DFT results

With HISS, we obtain for Zr2Ni2Sn (space group Cmmm) a DOS within ~0.2 eV of EF of 0.415 states/eV per atom.
When TiB (Pnma) is measured, the volume is 10.67 Å³/atom (diffraction). With BEEF-vdW, we obtain for TiB (space group Pnma) a V/N of 10.6 Å³/atom.